Q: What does GGA-PBE give for Lu4Fe3C6 (R-3m)?
A: The formation energy is 0.48 eV per atom.

Q: What does r²SCAN give for Y4Sb2Se3 (P-43m)?
A: The formation energy is -1.22 eV per atom.

Task: estimate the TPSS result for MnFePtCo (P4mm).
Answer: formation energy -0.14 eV per atom

Q: What does PET-OMat-S (machine-learned potential) give for orthorhombic GaAlN2 (#31)?
A: The formation energy is -0.99 eV per atom.

Task: estimate the r²SCAN+rVV10 result for HfWN2 (P-6m2) (remark: doubtful: it includes the strain energy of another functional's geometry).
Answer: formation energy -1.14 eV per atom

Task: estimate the GGA-PBEsol result for monoclinic HfMoO5 (#6).
Answer: formation energy -2.59 eV per atom

Task: estimate the rVV10 result for rutile hafnium oxide (remark: doubtful: it includes the strain energy of another functional's geometry).
Answer: formation energy -3.74 eV per atom
When HfO2 (phase not stated) is measured, the formation enthalpy is -1145.5 kJ/mol, or -3.9574 eV/atom.

Q: What does GGA-PBE give for K9Fe2Sn2 (Cmcm)?
A: The formation energy is 0.31 eV per atom.

Q: What does GGA-PBEsol give for trigonal CrMnPSb (#156)?
A: The formation energy is -0.13 eV per atom.

Q: What does rSCAN give for monoclinic Ir2PtNiSi4 (#6) (remark: doubtful: it includes the strain energy of another functional's geometry)?
A: The formation energy is -0.67 eV per atom.

Q: What does MACE-MPA-0 (machine-learned potential) give for tetragonal NaGaO2 (sodium gallate) (#123)?
A: The formation energy is -1.49 eV per atom.

Q: What does GGA-PBEsol give for monoclinic LuAlGa2O6 (#8)?
A: The formation energy is -2.53 eV per atom.

Q: What does GGA-PBEsol give for rhombohedral LiMg2Mn3O8 (#160)?
A: The formation energy is -2.17 eV per atom.

Task: estimate the r²SCAN result for monoclinic TiVO4 (#7) (remark: doubtful: it includes the strain energy of another functional's geometry).
Answer: formation energy -2.99 eV per atom

Task: estimate the r²SCAN result for orthorhombic WMoIrPt (#25).
Answer: formation energy -0.32 eV per atom

Task: estimate the GGA-PBEsol result for α-quartz germanium dioxide.
Answer: formation energy -1.70 eV per atom
In experiments on it, the formation enthalpy is -550 kJ/mol, or -1.9 eV/atom (298 K, thermochemical tables).

Q: What does r²SCAN give for orthorhombic Mg2NiH4 (magnesium nickel hydride) (#65)?
A: The formation energy is -0.18 eV per atom.

Task: estimate the SevenNet-l3i5 (machine-learned potential) result for monoclinic TiIrPd2Si4 (#6).
Answer: formation energy -0.49 eV per atom

Q: What does revTPSS give for Zr2CN (Fmmm) (remark: doubtful: it includes the strain energy of another functional's geometry)?
A: The formation energy is -1.50 eV per atom.

Q: What does AM05 give for SnSi7 (Cm) (remark: doubtful: it includes the strain energy of another functional's geometry)?
A: The formation energy is 0.08 eV per atom.

Task: estimate the PBE+D3(BJ) result for trigonal MoWS2Se2 (#156).
Answer: formation energy -0.79 eV per atom

Q: What does MACE-MPA-0 (machine-learned potential) give for tetragonal Tl2ClI (#123)?
A: The formation energy is -0.93 eV per atom.

Task: estimate the r²SCAN result for Ag3Cu2NiSn2 (Pmm2).
Answer: formation energy 0.09 eV per atom

Q: What does MACE-MPA-0 (machine-learned potential) give for rhombohedral SnO2 (tin dioxide) (#155)?
A: The formation energy is -1.45 eV per atom.
Measurements on SnO2 (tetragonal, P42/mnm) find a formation enthalpy of -580.7 kJ/mol (298 K).

Task: estimate the GGA-PBE result for trigonal Cr2WMoS8 (#156) (remark: doubtful: it includes the strain energy of another functional's geometry).
Answer: formation energy -0.71 eV per atom

Task: estimate the PET-OMat-S (machine-learned potential) result for Ga2AlAs3 (P63mc).
Answer: formation energy -0.38 eV per atom

Q: What does rev-vdW-DF2 give for Hf3S2Se2Te2 (C2/m)?
A: The formation energy is -1.28 eV per atom.

Task: estimate the PBEsol+D3 result for trigonal Al2B4N5P (#156) (remark: doubtful: it includes the strain energy of another functional's geometry).
Answer: formation energy -0.24 eV per atom

Task: estimate the LDA result for trigonal SnSi5Ge6 (#156) (remark: doubtful: it includes the strain energy of another functional's geometry).
Answer: formation energy 0.06 eV per atom

Q: What does revPBE give for TiNbC2 (P4/mmm)?
A: The formation energy is -0.80 eV per atom.

Q: What does GGA-PBEsol give for hexagonal Ta5NbN6 (#189)?
A: The formation energy is -1.37 eV per atom.

Task: estimate the PBE+U result for orthorhombic EuOs2C2 (#70).
Answer: formation energy 0.15 eV per atom